| compound | symmetry | case | theory | remark | result | experiment |
|---|---|---|---|---|---|---|
| BaBi2Mg2 | P-3m1, #164 | +3% biaxial strain in the (0001) plane | GW (G0W0@PBE) | - | calculated smallest direct gap 0.696 eV | - |
| ReS8Ti2W | P-6m2, #187 | +0.8% biaxial strain in the (0001) plane | PBE+D3(BJ) | - | E_strain 1.409 meV/atom; mean in-plane normal stress in the tension-positive convention 1.806 GPa | - |
| Hf2Se4Te2Zr | C2/m, #12 | +2.4% biaxial strain in the (100) plane | PBE+D3(BJ) | - | distance from hafnium to the furthest atom in its first coordination sphere 2.894 Å; strain component in the direction normal to (100) -1.033 % | - |
| GeSiW | Cm, #8 | - | PET-OMAD-S (machine-learned potential) | - | enthalpy of formation -0.22 eV/atom | - |
| S10SbTa3 | Pmm2, #25 | - | SevenNet-l3i5 (machine-learned potential) | doubtful: it relaxed to a cell whose proportions differ from the given one's by over 8% | enthalpy of formation -0.45 eV/atom | - |
| Al2Ga4N3PSb2 | Pm, #6 | +2.4% uniaxial strain along [001] | GGA-PBEsol | - | distance from antimony to the furthest atom in its first coordination sphere 2.775 Å; average lateral strain -0.656 % | - |
| Cu3Pd3Sb2 | Pmm2, #25 | - | PET-OMat-S (machine-learned potential) | - | lowest zone-center optical phonon frequency (negative if imaginary) 53.81 1/cm | - |
| Sn2GeSiO8 | C2 | +0.75% biaxial strain in the (100) plane | GGA-PBEsol | - | volume 16.0 Å³/atom | - |
| Ag2Br6Sn | Fm-3m, #225 | - | LDA | - | volume 27.2 Å³/atom | - |
| CoPtSn4 | P4/mmm | - | MACE-MPA-0 (machine-learned potential) | - | enthalpy of formation -0.28 eV/atom | - |
| CN3Ti2Zr2 | R3m, #160 | - | rVV10 | - | electronic DOS in a window of about ±0.2 eV centered on the Fermi energy 0.361 states/eV per atom | - |
| Cd3Se5Zn2 | R3m, #160 | +1.5% biaxial strain in the (11-20) plane, other dimensions held | GGA-PBEsol | - | harmonic mean of the directional hole effective masses 0.165 m_e; E_strain 4.015 meV/atom; mean in-plane normal stress in the tension-positive convention 1.837 GPa | - |
| GeO4Ti | Cmmm, #65 | - | LDA | - | enthalpy of formation -2.77 eV/atom | - |
| TlF | F-43m | - | r²SCAN | - | electron effective mass 0.53 m_e | - |
| Ga2BN2Sb | P3m1 | - | r2SCAN+rVV10 | - | electronic DOS in a window of about ±0.2 eV centered on the Fermi energy 0.132 states/eV per atom | - |
| Hf2RhGa | Pmmm | - | GGA-PBEsol | - | volume 17.2 Å³/atom | - |
| vanadium(III) nitride | P63mc, #186 | +0.5% biaxial strain in the (0001) plane | GGA-PBE | - | unit-cell parameter a 3.021 Å; lattice parameter c 5.450 Å; theoretical density 5.008 g/cm³; average nearest-neighbor distance 1.867 Å; shortest V–neighbor distance in the first coordination shell 1.867 Å; distance from vanadium to the furthest atom in its first coordination sphere 1.944 Å | unstrained VN (rock-salt (B1), Fm-3m): density = 6.13 g/cm³ (theoretical density from lattice constant) |
| Br10K3ORe2 | I4/mmm, #139 | -1% uniaxial strain along [001] | GGA-PBEsol | doubtful: the average over energy may be far from the value at the Fermi level itself, and can even change the other way | electronic DOS in a window of about ±0.4 eV centered on the Fermi energy 0.335 states/eV per atom; DOS spin polarization near E_F -39.53 % | - |
| GeSi4Sn3 | P2, #3 | - | LDA | - | electronic DOS in a window of about ±0.2 eV centered on the Fermi energy 0.023 states/eV per atom; VRH shear modulus G 44.08 GPa; aggregate Young's modulus Y (VRH) 109.1 GPa; Voigt-Reuss-Hill Poisson ratio ν_VRH 0.237; Vickers hardness H_V from an empirical formula 6.657 GPa; polycrystalline longitudinal sound velocity 5.270 km s⁻¹ | - |
| HfN2Ti | P4/mmm, #123 | +1% biaxial strain in the (001) plane | GGA-PBEsol | - | strain component in the direction normal to (001) -0.454 % | - |
| CdI2-type MgI2 | P-3m1 | +1.2% biaxial strain in the (0001) plane | PBE+D3(BJ) | - | volume 34.0 Å³/atom | unstrained MgI2 (P-3m1): volume = 34.18 Å³/atom (150 K, diffraction) |
| AlGaInSb3 | Imm2, #44 | -1% biaxial strain in the (100) plane | GGA-PBEsol | - | lowest zone-center optical phonon frequency (negative if imaginary) 40.34 1/cm | - |
| AuLiSb | P4/nmm, #129 | - | PET-OMAD-S (machine-learned potential) | - | volume 21.9 Å³/atom | - |
| O6Pb2RuTi | P4/mmm, #123 | - | GGA-PBEsol | without LO-TO splitting | maximum zone-center phonon frequency (no LO-TO splitting) 683 1/cm | - |
| AlAuS2 | P-3m1, #164 | - | MACE-MPA-0 (machine-learned potential) | - | lowest zone-center optical phonon frequency (negative if imaginary) -85.67 1/cm | - |
| NaGeI3 | P21/m | - | GGA-PBE | - | volume 41.8 Å³/atom | - |
| CsRbCu2Hf2N4 | I-42m | +1% biaxial strain in the (001) plane | HSEsol | - | calculated smallest direct gap 1.805 eV | - |
| CaMnSSe | R3m | - | PET-OMat-S (machine-learned potential) | not the ground state | VRH shear modulus G 28.76 GPa; aggregate Young's modulus Y (VRH) 74.56 GPa; C11 98.68 GPa; C12 45.95 GPa; C13 39.86 GPa; C33 100.4 GPa | - |
| InB2P3 | R3 | +2% biaxial strain in the (11-20) plane | PBE+D3 | - | calculated smallest direct gap 0.421 eV | - |
| CdMg3S6Zn2 | P3m1, #156 | on the lattice of Mg3CdZn2Se6 | GGA-PBE | - | ε(0) 11.3 | - |
| Zr2Co2BiSb | R3m | - | GGA-PBE | - | lowest zone-center optical phonon frequency (negative if imaginary) 111.8 1/cm | - |
| InPPt5 | P4/mmm, #123 | - | MACE-MPA-0 (machine-learned potential) | - | volume 16.1 Å³/atom | - |